DFT results

Au3AsTe4 (I-42m) was studied in GGA-PBEsol (remark: without LO-TO splitting), where its highest zone-center phonon frequency equals 171 cm-1. Al4PAs2Sb (I-4) was studied in GGA-PBEsol, where its elastic constant C13 equals 52.91 GPa, its elastic constant C33 equals 103.1 GPa, its elastic constant C44 equals 48.40 GPa, its Poisson's ratio (Hill average) equals 0.273, its Vickers hardness (empirical estimate) equals 5.658 GPa and its longitudinal speed of sound in a polycrystal equals 5.775 km/s. BeCd4SeTe4 (Imm2) was studied in PET-OMat-S (machine-learned potential) (remark: without LO-TO splitting), where its highest zone-center phonon frequency equals 409 cm-1. Within PBEsol+D3(BJ), SrLa2Ag (P4mm) (remark: doubtful) is found to have a mean Fermi velocity of 2.675 10⁵ m/s. Within PET-OMat-S (machine-learned potential), Cu3RhAl4 (Im-3m) is found to have a formation energy of -0.4 eV/atom. Within GGA-PBEsol, Ti3HfC2N2 (Cmmm) is found to have a lowest optical phonon at the zone centre (negative if imaginary) of 135.3 cm⁻¹, an electron-phonon coupling constant λ of 0.520 and an electrons' mean free path at 300 K of 6.182 nm. Ba4N2FI (R-3m) (in the Ba4N2FBr lattice) was studied in PBEsol0, where its calculated band gap equals 2.4 eV. diphosphorus trisulfide (P2S3) (P2_1/c) was studied in rVV10 (remark: without LO-TO splitting), where its highest zone-center phonon frequency equals 480 cm-1. Ta3W5 (Cmmm) was studied in EAM (force field) (remark: without LO-TO splitting), where its highest zone-center phonon frequency equals 211 cm-1. Within r2SCAN+SOC, CaZn2GaSi (I-4m2) is found to have a density of states within about 0.2 eV of the Fermi level of 0.207 states/eV per atom. Cd3ZnTe4 (Amm2) (+3% uniaxial strain along [100], other dimensions held) was studied in HSE, where its lowest optical phonon at the zone centre (negative if imaginary) equals 33.69 cm⁻¹. Within r²SCAN, KLa2NbO6 (C2/m) (+1.5% (010) biaxial strain) (remark: without LO-TO splitting) is found to have a highest zone-center phonon frequency of 781 cm-1. Experimentally, SrSiN2 (P21/c) has a volume of 13.71 Å³/atom (150 K, diffraction). Within MS-PBEl, SrSiN2 (Cmce) is found to have a volume of 14 Å³/atom. Within PET-OMat-S (machine-learned potential), BaCaCuGa (R3m) is found to have a formation energy of -0.2 eV/atom. LuTiNO2 (I2_12_12_1) was studied in r²SCAN, where its hole mass (harmonic mean over directions) equals 0.871 m_e. MoNi (P2_1/m) was studied in GGA-PBEsol, where its lowest optical phonon at the zone centre (negative if imaginary) equals 116.7 cm⁻¹, its electron-phonon coupling constant λ equals 0.510 and its electrons' mean free path at 300 K equals 4.375 nm.